Computed values

crystal, space group, system, functional, remark, result, experiment
La1 N1 Os1, P4_2/mmc, -, DFT-r2SCAN, -, density 10.38 g/cm³; signed distance to the hull of all other phases (positive above) 291 meV atom⁻¹; energy of cohesion 6.34 eV per atom; density of states at the Fermi level 0.44 per eV per atom, -
Ca1 Te3 Y2, Immm, -, "r²SCAN+rVV10, from the Fermi surface", -, average Drude plasma frequency 4.34 eV, -
Sc2C, P-3m1, -, "r²SCAN, from the optical spectrum", -, free-carrier plasma energy 2.68 eV, -
Ca5Sb2O2, Pbam, -, DFT-r2SCAN, -, density 3.77 g/cm³; signed distance to the hull of all other phases (positive above) 44 meV atom⁻¹; energy of cohesion 4.47 eV per atom, -
BaAuSi, P-6m2, -, DFT-r2SCAN, -, ρ(300 K) for 8 nm × 8 nm wire from r2SCAN 37.7 μΩ-cm, -
double perovskite Ba2ScTaO6, Fm-3m, temperature: 300, Boltzmann equation in r²SCAN, -, "lattice thermal conductivity (κxx + κyy + κzz)/3 at 300 K in r2SCAN 7.53 W/m·K; lattice thermal conductivity along the least conductive direction at 300 K (BTE, r2SCAN) 7.53 W/m·K; max-to-min anisotropy ratio of the phonon thermal conductivity at 300 K from r²SCAN BTE calculations 1.00; mean ratio of phonon line width to phonon frequency at 300 K (DFT-BTE, r2SCAN) 1.8 %; r2SCAN BTE coherent share of κ_lat at 300 K 5 %", -
Ag1 Na1 O1, I4/mmm, -, G0W0 with spin-orbit coupling, -, theoretical band gap 2.9 eV, -
InSeBr, R3m, -, r²SCAN+rVV10, -, E_exfol 13.4 meV Å⁻², -
Cs1 O4 Tl1 W1, C2/c, -, DFT-r2SCAN, -, cell volume per atom 23 Å3/atom, -
B1 Co3 Sc1, Pm-3m, -, DFT-r2SCAN, the magnetic order is undecided, site magnetic moment (max.) 0.55 μB; saturation magnetic polarisation Js 0.23 T; abs(P(EF)) 71 %; ferromagnetic stabilization energy relative to the lowest competing magnetic order 1 meV per magnetic atom, -
Cd1 Na7 Pb1, F222, -, DFT-r2SCAN, -, "width of the hyperbolic energy window 0.00 eV; CIELAB chroma C*ab 2; L* 89; a* (CIE 1976 L*a*b*) 0.00; b* component in CIE L*a*b* color space 2; minimum principal-axis plasma energy ħω_p,min 2.69 eV", -
Ca1 H6 Ir1 Zn1, F-43m, -, DFT-r2SCAN, -, theoretical band gap 0.0 eV, -
As1 H2 K1, C2, -, DFT-r2SCAN, -, high-frequency dielectric constant ε∞ (r2SCAN) 3.39, -
NF3, P63mc, -, rev-vdW-DF2, -, magnetization M 0.0 μB per atom, -
Ca1 Cl6 Hg2, C2/m, -, DFT-r2SCAN, -, high-frequency dielectric constant ε∞ (r2SCAN) 3.21, -
Cl2 O11 Te4 Th2, P-1, -, DFT-r2SCAN, -, electronic contribution to the dielectric constant 4.08, -
Na3VSeS3, Cmc21, -, r²SCAN+rVV10, -, formation energy -1.2 eV per atom, -
PbO (lead monoxide), I4/mmm, -, DFT-r2SCAN, -, maximum eigenvalue of the hole effective-mass tensor 5.436 m0; energy separation between the highest and second-highest valence bands at the VBM k-point 1.40 eV, -
S1 Se5, C2/c, -, rev-vdW-DF2, -, cell volume per atom 24 Å3/atom, -
Cd1 Li2 Na1 Tl2, P4/mmm, -, DFT-r2SCAN, -, cell volume per atom 22 Å3/atom, -
TaP (tantalum phosphide), Fm-3m, -, DFT-r2SCAN, -, magnetization M 0.0 μB per atom, -
AgAlTe2, P-4m2, -, r²SCAN+rVV10, -, cell volume per atom 30 Å3/atom, AgAlTe2 (I-42d): volume = 29.31 Å³/atom (diffraction)
BeScF5, I-4, -, DFT-r2SCAN, -, cell volume per atom 12 Å3/atom, -
Ca2 N2 Zn1, I4/mmm, -, DFT-r2SCAN, or more, largest principal value of the conduction-band effective mass tensor 50 m0, -